Simulation summary

According to r2SCAN, L10 PtZn (external pressure of 5 GPa) has a V/N of 13.9 Å³ per atom. In experiments on PtZn (P4/mmm) at ambient pressure, the volume is 14.40 Å³/atom (diffraction).
According to r²SCAN+SOC, MoCu in P4/mmm has a V/N of 13.6 Å³ per atom.
At the PET-OMAD-S (machine-learned potential) level, rhombohedral NaN₃ (external pressure of 7.5 GPa) shows a V/N of 11.9 Å³ per atom.
According to r2SCAN, rock salt SnAs has a V/N of 23.8 Å³ per atom.
According to r2SCAN, AlB2-type TaB₂ in P6/mmm has a V/N of 9.1 Å³ per atom. Experimentally, it has a volume of 8.98 Å³/atom (diffraction).
At the PBEsol level, TiNbC₂ in P4/mmm shows a V/N of 10.5 Å³ per atom.
At the PET-MAD-S 1.6 (machine-learned potential) level, C15 ZrZn2 in Fd-3m (-2% uniaxial strain along [001]) shows a V/N of 16.2 Å³ per atom. In experiments on unstrained ZrZn2 (Fd-3m), the volume is 16.86 Å³/atom (diffraction).
At the PBE level, Na₂BrCl in P4/mmm shows a V/N of 25.5 Å³ per atom.
At the PET-MAD-S 1.6 (machine-learned potential) level, AgAuSn in R3m shows a V/N of 20.4 Å³ per atom.
According to PET-OMat-S (machine-learned potential), half-Heusler LiCdAs has a V/N of 21.3 Å³ per atom.
According to PBEsol, galena (PbS) has a V/N of 25.7 Å³ per atom. Measurements on it find a volume of 25.91 Å³/atom (150 K, diffraction).
According to PBE, Cu2As in P4/nmm has a V/N of 14.5 Å³ per atom. As measured, it has a volume of 14.21 Å³/atom (diffraction).
According to PBEsol, Hf₄Si₃GeS₄ in I4̄2m has a V/N of 16.3 Å³ per atom.
At the PBE+D3(BJ) level, B2 MgAg in Pm3̄m (under biaxial strain of +4.5% in the (001) plane) (remark: doubtful: the k-mesh, or the interpolation on it, may be too coarse) shows a V/N of 18.2 Å³ per atom. In experiments on unstrained MgAg (Pm-3m), the volume is 17.64 Å³/atom (diffraction).
According to PET-OMat-S (machine-learned potential), rock salt SrSe (under biaxial strain of +1.5% in the (001) plane) has a V/N of 32.1 Å³ per atom. In the lab, unstrained SrSe (Fm-3m) shows a volume of 30.23 Å³/atom (diffraction).
At the PBEsol level, orthorhombic OsB₂ in Pmmn shows a V/N of 9.1 Å³ per atom. Experiment gives it a volume of 9.18 Å³/atom (diffraction).